{"compound": "wurtzite silicon carbide", "system": "-0.5% uniaxial strain parallel to [0001]", "method": "GFN1-xTB (tight binding)", "average volume per atom [A^3/atom]": 11.3, "experimental value": "unstrained SiC (P63mc): volume 10.34 Å³/atom (diffraction)"}